TiRu3RhAl3 (P4mm, No. 99), Mo_{Ti}, 1 in 4 by DFT-r2SCAN → lattice constant a 3.023 Å, cell parameter along the c axis 11.95 Å, average distance from the dopant site to its 14 nearest neighbors 2.800 Å, change in average atomic volume 0.418 %
Ca2TiRh4As3 (P-4m2, No. 115), Pb_{As} (4-fold site), 1 in 9 by DFT-r2SCAN → lattice constant a 4.068 Å, cell parameter along the c axis 10.90 Å, average distance from the dopant site to its 4 nearest neighbors 2.702 Å, change in average atomic volume 2.071 %
Ba2CePtO6 (Fm-3m, No. 225) by DFT-PBEsol → lattice constant a 8.380 Å; vs measured: a = 8.409 Å (diffraction)
VRu3 (P63/mmc, No. 194) by DFT-r2SCAN → lattice constant a 5.419 Å, cell parameter along the c axis 4.223 Å, density ρ 10.95 g/cm^3, average nearest-neighbor distance 2.612 Å, shortest interatomic distance d_min 2.612 Å
Hf3AuCu2Zn3 (P31m, No. 157) by DFT-r2SCAN → lattice constant a 6.940 Å, cell parameter along the c axis 3.535 Å
RbBS3 (P21/c), Rb-site K, sublattice concentration 1/8 by DFT-HSE06 → lattice constant a 7.193 Å, b 11.98 Å, cell parameter along the c axis 5.847 Å, average distance from the dopant site to its 11 nearest neighbors 3.602 Å, change in average atomic volume -0.703 %
ordered Ga0.125Al0.875Sb (P3m1, No. 156), Ti_{Al} (site 3 of 7), 1 in 21 by DFT-r2SCAN → lattice constant a 4.356 Å, cell parameter along the c axis 28.73 Å, average distance from the dopant site to its 4 nearest neighbors 2.723 Å, change in average atomic volume 0.464 %
BaAg2GeS4 (I222) by DFT-r2SCAN → lattice constant a 6.744 Å, b 7.035 Å, cell parameter along the c axis 8.060 Å
Ir2AuZn3 (P4/mmm), Mg substituting for Zn (next to 4 Au, 4 Ir and 6 Zn), 1 in 12 by DFT-r2SCAN → lattice constant a 3.100 Å, cell parameter along the c axis 8.894 Å, average distance from the dopant site to its 14 nearest neighbors 2.851 Å, change in average atomic volume 0.673 %
MnZrO3 (R3c, No. 161) by DFT-r2SCAN → lattice constant a 5.391 Å, cell parameter along the c axis 14.45 Å
chalcopyrite CuInSe2 (I-42d), Ca substituting for In, 1 in 8 by DFT-r2SCAN → lattice constant a 5.801 Å, cell parameter along the c axis 11.82 Å, average distance from the dopant site to its 4 nearest neighbors 2.784 Å, change in average atomic volume 1.073 %
Ag5Se4 (I4/m, No. 87), Au_{Ag} (6-fold site), 1 in 15 by DFT-PBEsol → lattice constant a 10.10 Å, cell parameter along the c axis 4.248 Å, average distance from the dopant site to its 6 nearest neighbors 2.759 Å, change in average atomic volume -0.320 %
HgZn3Te4 (Pm) by DFT-r2SCAN → lattice constant a 7.237 Å, b 4.384 Å, cell parameter along the c axis 7.614 Å
CaRh2GaSi (I4mm, No. 107), Zn_{Si}, 1 in 5 by DFT-r2SCAN → lattice constant a 4.186 Å, cell parameter along the c axis 9.987 Å, average distance from the dopant site to its 5 nearest neighbors 2.492 Å, change in average atomic volume 0.756 %
V3Ni (Pm-3n), Mn substituting for Ni, 1 in 8 by DFT-r2SCAN → lattice constant a 4.636 Å, average distance from the dopant site to its 12 nearest neighbors 2.575 Å, change in average atomic volume 0.020 %
AgCuInGaSe4 (I-4, No. 82), Zn_{Cu}, 1 in 4 by DFT-r2SCAN → lattice constant a 5.934 Å, cell parameter along the c axis 11.43 Å, average distance from the dopant site to its 4 nearest neighbors 2.477 Å, change in average atomic volume 1.761 %
Sb2S2Te (R3m), Ge substituting for Sb (next to 3 S and 3 Te), 1 in 14 by r2SCAN+D3(BJ) (remark: doubtful: the cells may differ in a second way, such as a distortion that only some of them made, so their differences needn't come from the stated change) → lattice constant a 4.110 Å, cell parameter along the c axis 28.33 Å, average distance from the dopant site to its 6 nearest neighbors 3.010 Å, change in average atomic volume 3.264 %
Sc3CP (Cmcm, No. 63) by DFT-r2SCAN → lattice constant a 3.523 Å, b 11.07 Å, cell parameter along the c axis 8.533 Å
FrRb3Te2 (P-4m2, No. 115) by DFT-r2SCAN → lattice constant a 6.161 Å, cell parameter along the c axis 8.713 Å
Co2Pd7Ni5 (P3m1, No. 156) by DFT-r2SCAN → lattice constant a 2.675 Å, cell parameter along the c axis 29.55 Å
ScRhGa5 (P4/mmm, No. 123), Au_{Rh}, 1 in 4 by DFT-r2SCAN → lattice constant a 4.244 Å, cell parameter along the c axis 6.630 Å, average distance from the dopant site to its 8 nearest neighbors 2.600 Å, change in average atomic volume 1.629 %
KSrRhH6 (F-43m, No. 216), Pt_{Rh}, 1 in 8 by DFT-r2SCAN → lattice constant a 7.739 Å, average distance from the dopant site to its 6 nearest neighbors 1.655 Å, change in average atomic volume 0.274 %
YSeF (Pnma, No. 62), P_{Se}, 1 in 8 by DFT-PBEsol → lattice constant a 11.32 Å, b 4.044 Å, cell parameter along the c axis 5.555 Å, average distance from the dopant site to its 5 nearest neighbors 2.857 Å, change in average atomic volume -0.436 %
MgAu8Ga2 (C2/m) by DFT-PBEsol → lattice constant a 14.99 Å, b 3.974 Å, cell parameter along the c axis 6.568 Å, density ρ 15.64 g/cm^3, average nearest-neighbor distance 2.723 Å, β (conventional cell) 109.3 deg
KAgZrF6 (P312, No. 149), Br_{F}, 2.78% Br by DFT-PBEsol → lattice constant a 5.998 Å, cell parameter along the c axis 5.458 Å, mean separation between the doped site and its nearest neighbour (NN) 2.499 Å, change in average atomic volume 2.029 %
Co2NiAl (I-4m2, No. 119) by DFT-PBEsol → lattice constant a 3.625 Å, cell parameter along the c axis 6.648 Å, density ρ 7.737 g/cm^3, average nearest-neighbor distance 2.459 Å, shortest interatomic distance d_min 2.459 Å
ceria (CeO2) (Fm-3m), Re substituting for Ce, 1 in 16 by DFT-PBEsol → lattice constant a 5.419 Å, average distance from the dopant site to its 8 nearest neighbors 2.225 Å, change in average atomic volume 1.154 %
FeN4 (P-1), As substituting for N (3-fold site), 1 in 28 by DFT-r2SCAN → lattice constant a 2.959 Å, b 3.819 Å, cell parameter along the c axis 3.837 Å, average distance from the dopant site to its 2 nearest neighbors 1.765 Å, change in average atomic volume 4.931 %
MgNi2 (Fd-3m, No. 227) by DFT-PBEsol → lattice constant a 6.729 Å
GaBP2 (P3m1), B-site Zn (site 2 of 2), sublattice concentration 1/8 by DFT-r2SCAN → lattice constant a 3.538 Å, cell parameter along the c axis 11.94 Å, average distance from the dopant site to its 4 nearest neighbors 2.277 Å, change in average atomic volume 2.588 %
ordered Cs1.75K0.25CdPb (Cm, No. 8), middle pair by DFT-HSE06 → lattice constant a 17.98 Å, b 14.16 Å, cell parameter along the c axis 12.09 Å, minimum distance between the two potassium atoms 4.880 Å
Hf5TiC3N3 (P3m1, No. 156) by DFT-r2SCAN → lattice constant a 3.215 Å, cell parameter along the c axis 15.70 Å